Calculated properties

Formula & Space group & System & Theory & Remark & Maximum zone-center phonon frequency (no LO-TO splitting) [1/cm] & measured \\
\hline
TiMo2TaSi4 & Pmm2 & +1.5% uniaxial strain along [010] & PBEsol & without LO-TO splitting & 411 & - \\
Sc$_2$YAl$_2$N$_5$ & R3m & - & PBEsol & without LO-TO splitting & 698 & - \\
Mg$_2$AgZn$_2$Hg & C2/m & (001) biaxial strain, ε$_∥$ = +2.25%, ε$_⊥$ = 0 & PBEsol & without LO-TO splitting & 232 & - \\
Sc$_2$SiGeSe$_6$ & R3 & biaxially strained by -1.5% in the (0001) plane & rVV10 & without LO-TO splitting & 431 & - \\
SrCaNI & P$\bar{3}$m1 & - & PBEsol & without LO-TO splitting & 438 & - \\
Cs$_2$CaZn$_2$Se$_3$S & Cm & at the lattice parameters of Cs$_2$SrZn$_2$Se$_3$S & PET-OMat-S (machine-learned potential) & without LO-TO splitting & 232 & - \\
BaLu$_2$O$_3$ & P$\bar{3}$m1 & - & AM05 & without LO-TO splitting & 400 & - \\
Mg2Cd4TeSSe4 & C2/m & -0.75% biaxial strain in the (001) plane & r2SCAN & without LO-TO splitting & 233 & - \\
ZrVSi & P4/nmm & - & r2SCAN & without LO-TO splitting & 383 & - \\
BaY2Ag3 & P4/mmm & - & PBEsol & without LO-TO splitting & 146 & - \\
L12 TiCo$_3$ & - & biaxially strained by +1.5% in the (001) plane & PBEsol & without LO-TO splitting & 291 & - \\
RuIr2Ag & P3m1 & - & MACE-MPA-0 (machine-learned potential) & without LO-TO splitting & 180 & - \\
RbMgAgTe$_2$ & I$\bar{4}$m2 & - & r2SCAN & without LO-TO splitting & 251 & - \\
Rb$_2$TeBr$_4$ & I4/mmm & - & LDA & without LO-TO splitting & 169 & - \\
HfNiBi & F-43m & +1.5% biaxial strain in the (110) plane & SevenNet-0 (machine-learned potential) & without LO-TO splitting & 171 & - \\
Cd$_2$Zr$_3$O$_8$ & C2/m & - & PBEsol & without LO-TO splitting & 648 & - \\
ScBr3 & Pm-3m & - & r²SCAN+D3(BJ) & without LO-TO splitting & 178 & - \\
Cs$_2$TiCl$_4$Br$_2$ & C2/m & at the lattice parameters of Cs$_2$HfCl$_4$Br$_2$ & HSE06 & without LO-TO splitting & 329 & - \\
wurtzite indium(III) arsenide & - & -0.8% [0001] uniaxial strain & GFN1-xTB (tight binding) & without LO-TO splitting & 235 & InAs (P63mc): highest zone-centre phonon 217.2 cm⁻¹ (nanostructure, 78 K, Raman scattering) \\
SrAgSi & P6$_3$/mmc & at the lattice parameters of SrCuSi & PET-OMat-S (machine-learned potential) & without LO-TO splitting & 359 & - \\
MgS$_2$ & Pnnm & - & HSE06 & without LO-TO splitting & 527 & - \\
TlLaHgBr$_6$ & P312 & at p = 1 GPa & SevenNet-0 (machine-learned potential) & without LO-TO splitting & 146 & - \\
CaBi$_2$SnO$_6$ & R3 & +1% [11$\bar{2}$0] uniaxial strain & r2SCAN & without LO-TO splitting & 626 & - \\
In$_3$Ga$_3$Al$_2$As$_8$ & R3m & - & PET-OMAD-S (machine-learned potential) & without LO-TO splitting & 357 & - \\
pyrite-type magnesium peroxide & - & +3% uniaxial deformation along [001], cell otherwise fixed & r2SCAN & without LO-TO splitting & 893 & - \\
Cu3Sn & P63/mmc & - & HSE06 & without LO-TO splitting & 204 & - \\
Sr$_2$PdCu & R3m & - & HSE06 & without LO-TO splitting & 184 & - \\
La$_6$IrO$_{12}$ & R$\bar{3}$ & +0.8% [0001] uniaxial strain & PBEsol & without LO-TO splitting & 654 & - \\
TiPt$_5$ & Cmmm & at the lattice parameters of TiRu$_5$ & r2SCAN & without LO-TO splitting & 265 & - \\
Pt$_4$AgTiCu$_4$ & Pmmm & biaxially strained by -4.5% in the (100) plane & EAM (force field) & doubtful: it relaxed to a cell whose proportions differ from the given one's by over 8%; without LO-TO splitting & 290 & - \\
Bi$_3$S$_3$O$_2$ & I4/mmm & (001) biaxial strain, ε$_∥$ = +2.4%, ε$_⊥$ = 0 & rVV10 & without LO-TO splitting & 473 & - \\
WMo$_2$S$_5$Te & P3m1 & - & rVV10 & without LO-TO splitting & 433 & - \\